Simulation summary

Crystal, Symmetry, Case, Theory, Remark, Ionization energy [eV], experiment
zinc monosulfide, -, "thin film exposing the (10-10) face, about 10 Å thick, with Te for the outermost S", HSE06 hybrid DFT, -, 4.79, -
monoclinic NbSeSBr2, "C2/m, #12", "free-standing 2D crystal, 1 layer", PBE+D3(BJ), -, 5.50, -
rhombohedral Ga2CO, "R3m, #160", "(11-20) surface plane, 6.6 Å film", r2SCAN meta-GGA, -, 5.29, -
ordered Al0.875Ga0.125Te0.25Se0.25S0.5, -, free-standing 2D crystal, r2SCAN meta-GGA, -, 5.63, -
rhombohedral TaGe2Sb, "R3m, #160", "(11-20) surface plane, 3.7 Å film", r2SCAN meta-GGA, -, 4.98, -
orthorhombic boron nitride, "Fmm2, #42", "free-standing 2D crystal, 1 layer", r2SCAN meta-GGA, -, 6.05, -
rhombohedral BiSbSTe2, "R3m, #160", "free-standing 2D crystal, 3 layers", PBE+D3(BJ), doubtful, 4.76, -
A-type yttrium sesquioxide, -, "(0001) surface plane, 17.7 Å film", DFT (PBE), -, 6.30, -
orthorhombic InGa2As3, "Imm2, #44", "(100) surface plane, 8.1 Å film", rSCAN, -, 5.23, -
wurtzite aluminium nitride, "P63mc, #186", "(10-10) surface plane, 13.5 Å film", HSE06@PBE, -, 6.60, "AlN (P63mc): ionisation energy 9.5 eV (air-exposed epitaxial film, unchanged after sputter and anneal, synchrotron ARUPS)"
β-tritin tetranitride, "P63/m, #176", "(0001) surface plane, 3.4 Å film", DFT (PBEsol), -, 6.13, Sn3N4 (Fd-3m): ionisation energy 5.9 eV (film)
4H-stannic sulfide, -, "free-standing 2D crystal, 1 layer", HSEsol, -, 7.38, "SnS2 (P-3m1): ionisation energy 6.44 eV (single crystal, 300 K, slight surface contamination, possible band bending, XPS)"
PtS2, P-3m1, "sheet, 1 layer", LAK, -, 6.76, -
Bi2InSbTe6, Pm, "sheet, 2 layers", r²SCAN+rVV10, doubtful, 5.12, -
BAlN2, -, "thin film exposing the (11-20) face, about 9 Å thick (on the ordered crystal's own axes)", DFT-LDA, -, 5.42, -
hexagonal Si2CGe, "P63mc, #186", "(11-20) surface plane, 8.6 Å film", optB88-vdW, -, 4.46, -